Calculated properties

Pt5ZnP [P4/mmm, #123], at 10 GPa by OFR2 => cell volume per atom 14.3 Å³ per atom
Cs2CrBr6 [Fm-3m, #225], +1% uniaxial strain along [110] by DFT (PBEsol) => cell volume per atom 32.2 Å³ per atom
MnFe4Pt3 [Pmm2, #25] by DFT (PBEsol) (remark: not the ground state; doubtful) => cell volume per atom 12.8 Å³ per atom
MgZnCu2N [P4/mmm, #123] by TM => cell volume per atom 13.2 Å³ per atom
VRhCoIr [Pmmm], -0.8% biaxial strain in the (001) plane by PET-OMat-S (machine-learned potential) => cell volume per atom 12.8 Å³ per atom
CH3SiNO [Pnma, #62], at 2 GPa by r2SCAN+D3(BJ) => cell volume per atom 10.6 Å³ per atom
C2H6Cu [P2_1/c, #14] by rVV10 => cell volume per atom 8.0 Å³ per atom
ordered Cd0.6Zn0.4Se0.4Te0.6 [Imm2, #44] by Stillinger-Weber (force field) => cell volume per atom 29.1 Å³ per atom
CO2 phase III, at 6 GPa by r2SCAN+rVV10 => cell volume per atom 10.7 Å³ per atom; vs expt.: CO2 (Pa-3) at ambient pressure: volume 14.82 Å³/atom (150 K, diffraction)
Al2SbBi [P-4m2, #115] by PET-OMAD-S (machine-learned potential) => cell volume per atom 30.5 Å³ per atom
SrSn2Te3 [Immm, #71] by PET-OMat-S (machine-learned potential) => cell volume per atom 34.9 Å³ per atom
Hf4ZrS8Te2 [C2/m], at 1 GPa by rev-vdW-DF2 => cell volume per atom 23.5 Å³ per atom